Simulation summary

Sc2Ir2CdSb2 (P-4m2, tetragonal) | r²SCAN+rVV10 | mass density: 10.17 g/cc | cohesive energy: 5.01 eV atom⁻¹ | D(EF): 0.027 per eV per atom
IO2F (C2, monoclinic) | r2SCAN | net magnetic moment μ: 0.0 μB per atom
Th3SiC (Cmcm, orthorhombic) | PET-OMat, quasi-harmonic to first order (on a structure that the potential relaxed and DFT didn't) | direction-averaged linear CTE at 300 K (MLIP): 6.6 10⁻⁶/K | thermodynamic Grüneisen parameter at 300 K computed with a machine-learned interatomic potential: 0.93 | linear thermal expansion coefficient along the a axis at 300 K from a machine-learning potential: -2.3 10⁻⁶/K | MLIP-predicted axial thermal expansion coefficient αb at 300 K: 18.5 10⁻⁶/K | MLIP-predicted c-axis CTE at 300 K: 3.6 10⁻⁶/K
In2IBr (C2/m, monoclinic) | r2SCAN | high-frequency dielectric constant: 7.49 | wavenumber of the lowest optical phonon at the Γ point: 19 1/cm | wavenumber of the highest vibrational mode at the Brillouin zone center with TO–LO splitting: 123 1/cm | average polar-mode frequency ⟨ω⟩: 37 1/cm
ThRh2B2 (I4/mmm) | PBEsol | net magnetic moment μ: 0.0 μB per atom
K3Au3Sb2 (R-3m, rhombohedral) | r²SCAN, of the electrons alone, at long wavelengths | birefringence Δn: 0.366 | refraction index: 3.136
Ra2Pt (R-3m, rhombohedral) | anisotropic Eliashberg theory in PBEsol | anisotropic Eliashberg Tc: 0.0 K
Na6BiTeF (Cmcm) | r2SCAN (remark: without LO-TO splitting) | highest Γ-point phonon frequency: 334 1/cm
MgTeCl6 (R3, rhombohedral), gap: G0W0, wavelength: 226, thickness: 500 | r²SCAN+rVV10 with independent particles and G0W0's gap | polarization anisotropy of the absorption onset: 0.00 eV | optical absorption coefficient α at 226 nm: 133.01 per μm | photovoltaic efficiency limit for an absorber thickness of 500 nm: 0.0 % | electronic contribution to the relative permittivity at the independent-particle level: 3.94 | Abbe coefficient: 21.2
WTeSe (Pnma, orthorhombic) | r2SCAN | high-frequency dielectric constant: 12.02 | wavenumber of the softest optical phonon: 13 1/cm | wavenumber of the highest vibrational mode at the Brillouin zone center with TO–LO splitting: 282 1/cm | largest principal refractive index: 3.91 | mean Born dynamical charge on W: -1.43 e
AgCd2NbF6 (P-31m, trigonal) | r²SCAN+rVV10 | mean atomic volume: 15 Å³/atom
BaRe2O8 (I4/m, tetragonal) | r2SCAN | mean atomic volume: 23 Å³/atom
Fe3O4 (Imma) | r²SCAN+U | mean atomic volume: 11 Å³/atom [measured: Fe3O4 (Fd-3m): volume 10.57 Å³/atom (293 K, diffraction)]
Th2RuZn (Amm2, orthorhombic) | r2SCAN | net magnetic moment μ: 0.0 μB per atom
KAg3S2 (P-3m1, trigonal) | HSE06 | calculated minimum vertical gap between the valence and conduction bands: 2.99 eV
Zr5Sn3Si (P63/mcm, hexagonal) | PBEsol | mean linear thermal expansion coefficient at 300 K (full QHA, PBEsol): 8.8 10⁻⁶/K | fraction of the positive thermal expansion canceled by negative-Grüneisen modes at 300 K (PBEsol): 0.0 %
NaSnP (R3m) | r²SCAN+rVV10 | wavenumber of the softest optical phonon: 101 1/cm | wavenumber of the highest vibrational mode at the Brillouin zone center with TO–LO splitting: 327 1/cm | frequency ω for in-phase motion of sodium and its periodic copies: 131 1/cm
ScCoSi2 (Cmcm, orthorhombic) | r²SCAN+rVV10 | maximum directional plasma frequency ωp,max: 5.69 eV | ħω_p,max − ħω_p,min: 2.86 eV
Sc2ZrP2H2 (R-3m, rhombohedral) | anisotropic Eliashberg theory in PBEsol | anisotropic Eliashberg Tc: 0.0 K
Hg2O (P21/m, monoclinic) | rev-vdW-DF2 | net magnetic moment μ: 0.0 μB per atom
Pd3Ga (I4/mcm) | r2SCAN | net magnetic moment μ: 0.0 μB per atom
NbTe4I (P-1, triclinic) | r²SCAN+D4 | smallest separation ΔE_min to the next band for near-edge hole states: 0.22 eV | lowest hole effective mass in any crystal direction: 0.40 m_0 | hole effective mass in the heaviest direction: 1.94 m_0 | energy separation to the next band at the valence band maximum: 0.31 eV | ratio of maximum to minimum in-plane electron effective mass: 6.5 | smallest principal electron effective mass in the layer plane: 0.36 m_0
NaSH (P63mc) | DD-RSH-CAM | calculated bandgap difference (lowest direct − fundamental, DD-RSH-CAM): 0.00 eV
CrVO4-type GaPO4 (Cmcm) | r2SCAN | mean atomic volume: 10 Å³/atom [measured: GaPO4 (P3121): volume 12.74 Å³/atom (293 K, diffraction)]